{"formula": "rock-salt burnt lime", "sg": "#225", "xc": "MS2", "c33 [GPa]": 226, "c44 [GPa]": 79.3, "c66 [GPa]": 79.3, "lab value": "C44 = 81 GPa (NaCl type, single crystal, 298 K)"}
{"formula": "Ta4AlC3", "sg": "#194", "xc": "HSE06", "c33 [GPa]": 401, "c44 [GPa]": 189, "c66 [GPa]": 161}
{"formula": "cubic scandium(III) fluoride", "xc": "revTPSS", "c33 [GPa]": 245, "c44 [GPa]": 18.0, "c66 [GPa]": 18.0}
{"formula": "filled skutterudite LaFe4Sb12", "xc": "rVV10", "c33 [GPa]": 176, "c44 [GPa]": 43.7, "c66 [GPa]": 43.7}
{"formula": "2H-SnS2", "sg": "P-3m1", "xc": "MS2", "c33 [GPa]": 7.7, "c44 [GPa]": 2.6, "c66 [GPa]": 43.1, "lab value": "C33 = 39 GPa (2H (also labelled 1T), trigonal berndtite, single crystal, 295 K, rho*v_L^2 from time-domain Brillouin scattering velocity)"}
{"formula": "alpha-titanium aluminium carbide 312", "xc": "LAK", "c33 [GPa]": 325, "c44 [GPa]": 133, "c66 [GPa]": 151}
{"formula": "bismuth orthosilicate", "sg": "#220", "xc": "r2SCAN+rVV10", "c33 [GPa]": 157, "c44 [GPa]": 54.9, "c66 [GPa]": 54.9}
{"formula": "YbAgGe", "sg": "#189", "xc": "PBE", "c33 [GPa]": 92.5, "c44 [GPa]": 47.5, "c66 [GPa]": 28.8, "lab value": "C33 = 39.7 GPa (hexagonal, single crystal, 4.2 K, zero field, ultrasonic phase comparison), C44 = 34.4 GPa (ZrNiAl type, single crystal, 4.2 K, ultrasonic phase comparison), C66 = 25 GPa (single crystal, 4.2 K, zero magnetic field, ultrasonic phase comparison)"}
{"formula": "CsCl-type caesium iodide", "xc": "LAK", "c33 [GPa]": 27.1, "c44 [GPa]": 7.4, "c66 [GPa]": 7.4, "lab value": "C44 = 6.29 GPa (CsCl type, single crystal, 298 K, adiabatic)"}
{"formula": "copper indium ditelluride", "sg": "#122", "xc": "LDA", "c33 [GPa]": 74.2, "c44 [GPa]": 30.9, "c66 [GPa]": 31.6}
{"formula": "galenobismutite (PbBi2S4)", "xc": "r2SCAN+rVV10", "c33 [GPa]": 77.7, "c44 [GPa]": 39.3, "c66 [GPa]": 23.9}
{"formula": "rutile zinc(II) fluoride", "sg": "#136", "xc": "r2SCANh", "c33 [GPa]": 211, "c44 [GPa]": 39.2, "c66 [GPa]": 88.1, "lab value": "C33 = 192.2 GPa, C44 = 39.5 GPa, C66 = 80.7 GPa"}
{"formula": "C14 TiCr2", "sg": "#194", "xc": "BEEF-vdW", "c33 [GPa]": 290, "c44 [GPa]": 56.3, "c66 [GPa]": 86.2}
{"formula": "B2 YMg", "sg": "#221", "xc": "vdW-DF3-opt2", "c33 [GPa]": 52.5, "c44 [GPa]": 39.3, "c66 [GPa]": 39.3, "lab value": "C44 = 39 GPa"}
{"formula": "ferrous aluminate spinel", "xc": "r2SCAN", "c33 [GPa]": 277, "c44 [GPa]": 116, "c66 [GPa]": 116, "lab value": "C44 = 133.5 GPa (single crystal, MHz ultrasonics)"}
{"formula": "calcium difluoride", "sg": "#225", "xc": "BEEF-vdW", "c33 [GPa]": 145, "c44 [GPa]": 25.7, "c66 [GPa]": 25.7, "lab value": "C44 = 33.8 GPa (fluorite, single crystal, 295.5 K, adiabatic), C66 = 33.8 GPa (fluorite, single crystal)"}
{"formula": "szomolnokite (FeSO4·H2O)", "xc": "r2SCAN+D3", "remark": "D3 may have made this false", "c33 [GPa]": 72.4, "c44 [GPa]": 25.1, "c66 [GPa]": 28.0}
{"formula": "K2Hg(CN)4", "sg": "Fd-3m", "xc": "PBE+D3", "c33 [GPa]": 21.1, "c44 [GPa]": 1.9, "c66 [GPa]": 1.9}
{"formula": "metallic silver", "sg": "#225", "xc": "rVV10", "c33 [GPa]": 112, "c44 [GPa]": 40.4, "c66 [GPa]": 40.4, "lab value": "C44 = 45.4 GPa (fcc, single crystal, 298 K, adiabatic)"}
{"formula": "C15 ZrMo2", "sg": "#227", "xc": "BEEF-vdW", "c33 [GPa]": 255, "c44 [GPa]": 64.6, "c66 [GPa]": 64.6}
{"formula": "CoSb3", "sg": "Im-3", "xc": "OFR2", "c33 [GPa]": 206, "c44 [GPa]": 56.1, "c66 [GPa]": 56.1}
{"formula": "cubic CsPbCl3", "sg": "Pm-3m", "xc": "optB86b-vdW", "c33 [GPa]": 59.7, "c44 [GPa]": 5.3, "c66 [GPa]": 5.3, "lab value": "C44 = 5.04 GPa (by ultrasound)"}
{"formula": "δ′-LiAl3", "sg": "#221", "xc": "RPBE", "c33 [GPa]": 126, "c44 [GPa]": 37.7, "c66 [GPa]": 37.7}
{"formula": "scheelite-type barium tungsten oxide", "sg": "#88", "xc": "r2SCAN", "c33 [GPa]": 85.4, "c44 [GPa]": 28.5, "c66 [GPa]": 35.9}